[GGA-PBE] monoclinic CoNiGeSi in No. 11: volume = 12.7 Å³ per atom
[PET-OMat-S+D3(BJ) (machine-learned potential)] monoclinic WMo2S4Se2 in No. 8, uniaxially strained by -0.75% along [010]: volume = 18.2 Å³ per atom
[Stillinger-Weber (force field)] monoclinic Cd2STe in No. 8: volume = 29.1 Å³ per atom
[GFN1-xTB (tight binding)] trigonal PtS2 in No. 164: volume = 16.0 Å³ per atom [experiment: volume = 18.26 Å³/atom (diffraction)]
[LDA] cubic Mg2Si in No. 225: volume = 20.4 Å³ per atom [experiment: volume = 21.34 Å³/atom (diffraction)]
[GFN1-xTB (tight binding)] rhombohedral SnGe5Si2 in No. 160: volume = 24.6 Å³ per atom
[PBE+U] A-site-ordered BaLaMn2O6: volume = 12.4 Å³ per atom
[MACE-MPA-0+D3(BJ) (machine-learned potential)] monoclinic Zn3Bi2S2Cl8 in No. 12, -1.5% (001) biaxial strain: volume = 23.3 Å³ per atom